Simulation summary

With PET-OMat-S (machine-learned potential), we obtain for Nb₂HfC in P6₃/mmc (remark: without LO-TO splitting) a highest zone-center phonon frequency of 579 cm-1.
Calculations on Ti2NbCN2 in I4mm with GGA-PBEsol (remark: without LO-TO splitting) yield a highest zone-center phonon frequency of 670 cm-1.
Calculations on ordered Mg₀.₅Zn₀.₅O in P3m1 (ε_[0001] = +1.5%, uniaxial) with GGA-PBEsol (remark: without LO-TO splitting) yield a highest zone-center phonon frequency of 531 cm-1.
With GGA-PBEsol, we obtain for half-Heusler PtLuSb (remark: without LO-TO splitting) a highest zone-center phonon frequency of 149 cm-1.
Calculations on YSe in Fm-3m (using the YS cell parameters) with GGA-PBEsol (remark: without LO-TO splitting) yield a highest zone-center phonon frequency of 265 cm-1.
With GGA-PBEsol, we obtain for HfSiC₂ in P-4m2 (remark: without LO-TO splitting) a highest zone-center phonon frequency of 747 cm-1.
With r²SCAN, we obtain for NiRuSi₄ in P4/mmm (remark: without LO-TO splitting) a highest zone-center phonon frequency of 395 cm-1.
With GGA-PBEsol, we obtain for Sr₂NCl in R-3m (remark: without LO-TO splitting) a highest zone-center phonon frequency of 388 cm-1.
As measured, CuCl (F-43m) has a highest zone-centre phonon of 166 cm⁻¹ (4.2 K, inelastic neutron scattering). Calculations on β-CuCl with GGA-PBEsol (remark: without LO-TO splitting) yield a highest zone-center phonon frequency of 274 cm-1.
Calculations on ZrS in P-6m2 (using the TiS cell parameters) with GGA-PBEsol (remark: without LO-TO splitting) yield a highest zone-center phonon frequency of 463 cm-1.
Calculations on YCu in Pm-3m with GGA-PBEsol (remark: without LO-TO splitting) yield a highest zone-center phonon frequency of 146 cm-1.
As measured, ZnCO3 (R-3c) has a highest zone-centre phonon of 1408 cm⁻¹ (powder, Raman). With GGA-PBEsol, we obtain for smithsonite (ZnCO₃) (remark: without LO-TO splitting) a highest zone-center phonon frequency of 1404 cm-1.
With GGA-PBEsol, we obtain for Cu₃Pt in Pm-3m (at p = 1.5 GPa) (remark: without LO-TO splitting) a highest zone-center phonon frequency of 244 cm-1.
As measured, SiO2 (P41212) has a highest zone-centre phonon of 1196 cm⁻¹ (powder, infrared spectroscopy). Calculations on alpha-cristobalite SiO₂ with GGA-PBEsol (remark: without LO-TO splitting) yield a highest zone-center phonon frequency of 1185 cm-1.
Experiment gives unstrained GaAs (F-43m) a highest zone-centre phonon of 268.2 cm⁻¹ (far-infrared ellipsometry). With GGA-PBEsol, we obtain for zinc-blende GaAs in F-43m (+2.4% uniaxial strain along [110]) (remark: without LO-TO splitting) a highest zone-center phonon frequency of 267 cm-1.
With r²SCAN, we obtain for PdPtSn2 in P-3m1 (remark: without LO-TO splitting) a highest zone-center phonon frequency of 206 cm-1.
With LDA, we obtain for SnAgMgLi in F-43m (remark: without LO-TO splitting) a highest zone-center phonon frequency of 309 cm-1.
With GGA-PBEsol, we obtain for LiKTe in P4/nmm (remark: without LO-TO splitting) a highest zone-center phonon frequency of 337 cm-1.
Calculations on fluorite-type CoSi2 in Fm-3m with r²SCAN (remark: without LO-TO splitting) yield a highest zone-center phonon frequency of 348 cm-1.
With r²SCAN, we obtain for Sn₃Y in Pm-3m (using the YIn₃ cell parameters) (remark: without LO-TO splitting) a highest zone-center phonon frequency of 163 cm-1.
With GGA-PBEsol, we obtain for CaAl2Si2-type Cd₂BaAs₂ (remark: without LO-TO splitting) a highest zone-center phonon frequency of 165 cm-1.
Calculations on Al₂PdLi in Fm-3m with LDA (remark: without LO-TO splitting) yield a highest zone-center phonon frequency of 437 cm-1.
With MACE-MPA-0 (machine-learned potential), we obtain for RhRu₃ in P-6m2 (remark: without LO-TO splitting) a highest zone-center phonon frequency of 228 cm-1.
With GGA-PBE, we obtain for α-Ti in P63/mmc (remark: without LO-TO splitting) a highest zone-center phonon frequency of 184 cm-1.